AgCdSeF (P4/nmm) by r²SCAN => enthalpy of formation -1.05 eV/atom
Nb3CrC3 (R3m), +0.75% equibiaxial strain in (0001) by GGA-PBEsol => density of states within about 0.2 eV of the Fermi energy 0.326 states/eV per atom, energy difference ΔE with respect to the unstrained lattice 2.274 meV per atom, average in-plane stress (σxx + σyy)/2 (tensile > 0) 4.258 GPa
CrPd5Cu2 (I4/mmm) by GGA-PBEsol (remark: not the ground state; without LO-TO splitting) => maximum zone-center phonon frequency (no LO-TO splitting) 238 cm^-1
Zr2CrAg (P4/mmm), +1% equibiaxial strain in (001) by vdW-DF-cx => density of states within about 0.2 eV of the Fermi energy 1.067 states/eV per atom, average electron speed at the Fermi level 2.919 10⁵ m/s
BiTl2FeO6 (P1), parallel magnetic moments by AM05 => net spin moment 0.50 μB/atom
C10H2F4O2S (P-1) by rVV10 => mean atomic volume 11.5 Å^3/atom; vs measured: volume = 11.88 Å³/atom (120 K, diffraction)
Mn2CoN (P-6m2) by HSE => max. atomic spin moment ms 3.099 Bohr magnetons
Hf2MnNi3 (R-3m), parallel magnetic moments by GGA-PBEsol => cell parameter a 4.867 Å, lattice parameter c 11.88 Å, calculated density 12.02 g/cm³, average distance from each atom to its closest neighbor 2.560 Å